Within DFT (r2SCAN), B2 TiRu is found to have a resistivity ρ at 300 K of 5 μΩ cm. Within DFT-PBEsol, delafossite ScCuO2 in R-3m, No. 166 (at 2.5 GPa) is found to have a volumetric strain of -1.699 %. Within DFT (r2SCAN), LaN2 in Fm-3m, No. 225 is found to have an electronic density of states near the Fermi level (within about 0.2 eV) of 1.395 states/eV per atom, an average electron speed at the Fermi level of 3.100 10⁵ m/s, a direction-averaged Drude plasma frequency of 5.333 eV and a ρ0λ averaged over transport directions of 6.622 10⁻¹⁶ Ω m². Within PET-OMAD-S (machine-learned potential), cadmium selenide (CdSe) in Cmc21, No. 36 is found to have a second-order elastic constant C44 of 12.45 GPa, a Poisson's ratio (Voigt–Reuss–Hill average) of 0.373, a longitudinal acoustic velocity (polycrystalline average) of 3.527 km/s, a transverse acoustic velocity vT in polycrystalline form of 1.585 km/s and a Debye temperature (elastic) of 175.0 K. Experiment gives CdSe (P63mc) a Poisson's ratio of 0.37, a longitudinal speed of sound of 3.57 km/s (single crystal, low temperature, resonant Brillouin scattering), a transverse speed of sound of 1.54 km/s (single crystal, 300 K, piezoelectrically active shear mode) and a Debye temperature of 180 K. Within DFT (r2SCAN), Cu2RhAg in P3m1 is found to have a lowest zone-center optical phonon frequency (negative if imaginary) of 62.82 cm^-1. Within BLYP, SiGe in P-6m2, No. 187 is found to have a formation energy per atom of 0.0 eV per atom. Within DFT-PBEsol, calcium bromide (CaBr2) in Fm-3m, No. 225 is found to have a lowest zone-center optical phonon frequency (negative if imaginary) of 120.5 cm^-1. Within DFT-PBEsol, B2PSb in R3m, No. 160 (+1% biaxial strain in the (0001) plane) is found to have a transverse acoustic velocity vT in polycrystalline form of 4.676 km/s and a Debye temperature (elastic) of 622.3 K. Within DFT-PBEsol, SrGaSnH in P3m1 (+4.5% uniaxial strain along [0001]) is found to have a bulk modulus B0 of 40 GPa. YCu in Pm-3m, No. 221 was studied in DFT-PBE, where its atomic volume equals 21 Å³/atom. Within SevenNet-l3i5 (machine-learned potential), HfTa2C3 in I4/mmm, No. 139 is found to have an atomic volume of 12 Å³/atom. Within DFT (r2SCAN), fluorite-type LaH2 in Fm-3m is found to have an atomic volume of 15 Å³/atom. In the lab, LaH2 (Fm-3m) shows a volume of 15.17 Å³/atom (diffraction). rock-salt NaCl in Fm-3m was studied in DFT-PBE, where its longitudinal acoustic velocity (polycrystalline average) equals 4.500 km/s, its transverse acoustic velocity vT in polycrystalline form equals 2.598 km/s and its Debye temperature (elastic) equals 302.1 K. Experimentally, it has a longitudinal speed of sound of 4.5 km/s (halite), a transverse speed of sound of 2.612 km/s (rock salt, 300 K, Hill average from single-crystal constants, ultrasonic pulse) and a Debye temperature of 308 K (mostly from low-temperature calorimetry). Within PET-OMat-S (machine-learned potential), TiZr2N3 in P-3m1 is found to have a formation energy per atom of -1.8 eV per atom. GaBAs2 in P-4m2, No. 115 was studied in DFT-PBEsol, where its a equals 3.648 Å, its lattice parameter c equals 5.359 Å, its ρ equals 5.363 g/cm³, its nearest-neighbor distance averaged over all atoms equals 2.210 Å, its shortest As nearest-neighbour distance equals 2.150 Å and its maximum first-shell bond length around arsenic equals 2.388 Å. NaAu2 in Fd-3m was studied in revPBE+D3(BJ), where its electronic density of states near the Fermi level (within about 0.2 eV) equals 0.226 states/eV per atom. Within DFT (LDA), L12 LaPd3 in Pm-3m is found to have an atomic volume of 17 Å³/atom. In the lab, it shows a volume of 18.89 Å³/atom (diffraction). Within DFT-PBEsol, Heusler TiCu2Al (at 8 GPa) (remark: without LO-TO splitting) is found to have a highest phonon wavenumber at q = 0 (without LO–TO splitting) of 320 cm^-1. Nb3MoN4 in P-6m2, No. 187 was studied in DFT (r2SCAN), where its second-order elastic constant C33 equals 651.5 GPa, its second-order elastic constant C44 equals 165.0 GPa, its Poisson's ratio (Voigt–Reuss–Hill average) equals 0.263, its longitudinal acoustic velocity (polycrystalline average) equals 8.351 km/s, its transverse acoustic velocity vT in polycrystalline form equals 4.736 km/s and its Debye temperature (elastic) equals 715.9 K. Within DFT (LDA), hcp ruthenium in P63/mmc, No. 194 (at 4.5 GPa) is found to have an atomic volume of 13 Å³/atom. In experiments on Ru (P63/mmc) at ambient pressure, the volume is 13.55 Å³/atom (diffraction). Within PET-OMAD-S (machine-learned potential), rock-salt barium sulfide (+0.5% biaxial strain in the (001) plane) is found to have an atomic volume of 32 Å³/atom. In the lab, unstrained BaS (Fm-3m) shows a volume of 32.58 Å³/atom (diffraction). Within AM05+SOC, Nb2VN3 in P-6m2 is found to have an electronic density of states near the Fermi level (within about 0.2 eV) of 0.147 states/eV per atom. Within DFT (r2SCAN), D022 vanadium trialuminide is found to have an a of 3.744 Å, a lattice parameter c of 8.240 Å, a ρ of 3.792 g/cm³, a nearest-neighbor distance averaged over all atoms of 2.647 Å, a shortest V nearest-neighbour distance of 2.647 Å and a maximum first-shell bond length around vanadium of 2.784 Å. Experiment gives VAl3 (I4/mmm) a = 3.78, c = 8.321 Å (D022). Within DFT-PBEsol, CuAu-ordered GaAlN2 is found to have a bulk modulus B0 of 194 GPa.